Calculated properties

Q: What does HSE12s give for Co3Si in No. 221?
A: The magnetization M is 1.24 μ_B/atom.

Q: What does HSE12 give for W2VTi in No. 123?
A: The density of states within about 0.2 eV of the Fermi energy is 0.903 states/eV per atom and the average Fermi velocity is 5.500 10⁵ m/s.

Q: What does r2SCAN+rVV10 give for kesterite ZnCu2GeS4 (+3% biaxial strain in the (100) plane)?
A: The energy relative to the unstrained structure is 9.946 meV/atom and the avg. in-plane stress (+ = tension) is 2.850 GPa.

Q: What does HSE06+D3(BJ) give for Bi2Na2O2SSe in No. 99?
A: The computed minimum direct band gap is 2.190 eV and the hole effective mass (harmonic mean over directions) is 0.697 m₀.

Task: estimate the HSE result for AlB2-type VB2 in P6/mmm.
Answer: volume 7.6 Å3/atom
As measured, it has a volume of 7.93 Å³/atom (295 K, diffraction).

Q: What does LDA give for Cr2FeS4 in No. 12 (at 12 GPa)?
A: The volume is 11.8 Å3/atom.
When Cr2FeS4 (Fd-3m) at ambient pressure is measured, the volume is 17.83 Å³/atom (diffraction).

Task: estimate the BEEF-vdW result for Pd2NbTi3 in No. 123.
Answer: density of states within about 0.2 eV of the Fermi energy 1.359 states/eV per atom

Task: estimate the PET-OMat-S (machine-learned potential) result for Al3Mo4Ti in No. 139.
Answer: volume 15.5 Å3/atom

Task: estimate the HSE12 result for In2AuPd in No. 164.
Answer: computed energy band gap 0.00 eV

Q: What does r²SCAN give for Mg2S3O in P21?
A: The lattice constant a is 5.844 Å, the b lattice parameter is 5.753 Å, the unit-cell edge length c is 5.859 Å, the density is 2.711 g cm⁻³, the mean NN distance is 2.004 Å and the lattice angle β of the conventional cell is 90.30 degrees.

Task: estimate the r²SCAN result for NiCrBaAs2 in No. 119 (at 16 GPa).
Answer: density of states within about 0.2 eV of the Fermi energy 0.273 states/eV per atom, spin polarisation near the Fermi level 82.73 % and largest local magnetic moment (spin contribution) 2.478 μB

Q: What does GGA-PBEsol give for V2TiC2 in No. 166 (remark: without LO-TO splitting)?
A: The top zone-centre optical mode is 678 cm^-1.